First-principles data

Hf3TiN4 (space group Cmmm) / DFT-PBEsol / lattice parameter a: 6.263 angstrom / b: 8.881 angstrom / c lattice constant: 3.148 angstrom / crystallographic density Dx: 12.13 g/cm^3 / average nearest-neighbor distance: 2.208 angstrom
cubic FeSr2SeO6 (space group Fm-3m, #225), at the lattice parameters of Sr2FeSO6 / DFT-PBEsol / magnetization M: 0.4 μ_B/atom
4H-silicon carbide (space group P63mc, #186), external pressure of 5 GPa / DFT-PBE / cell volume per atom: 10 A^3/atom [measured: SiC (R3m) at ambient pressure: volume 10.33 Å³/atom (diffraction)]
orthorhombic WTaCN (space group Pmm2, #25), ε_biax = -1% in the (001) plane / DFT-PBEsol / cell volume per atom: 10 A^3/atom
orthorhombic GeSi5 (space group Imm2, #44), applied [100]–[001] shear of +1.2% / DFT-PBEsol / directional harmonic mean hole mass ⟨1/mh*⟩⁻¹: 0.203 m₀ / ΔE vs. the undeformed cell: 0.658 meV per atom / shear stress σs: 0.857 GPa
rhombohedral barium titanate / MACE-MPA-0 (machine-learned potential) / heat of formation: -3.2 eV atom⁻¹ [measured: BaTiO3 (P4mm): formation enthalpy -1659.8 kJ/mol, or -3.4405 eV/atom (298 K)]
L10 PdPt, (001) in-plane biaxial strain of -1.5%, no out-of-plane cell relaxation / MACE-MPA-0 (machine-learned potential) / ΔE vs. the undeformed cell: 10.13 meV per atom / mean in-plane normal stress in the tension-positive convention: -7.334 GPa
orthorhombic VWNb2O8 (space group Cmm2, #35), (001) in-plane biaxial strain of -4.5%, no out-of-plane cell relaxation / HSEsol / theoretical Eg: 0.0 eV